First-principles data

1. rock-salt SrO (Fm-3m), +0.75% uniaxial strain along [001]: DFT-PBEsol volume 17 Å³/atom; vs experimental value: unstrained SrO (Fm-3m): volume = 14.99 Å³/atom (diffraction)
2. tetragonal Fe1 Ga2 Se4 (P-42m): HSE12s (remark: not the ground state) theoretical band gap 1.8 eV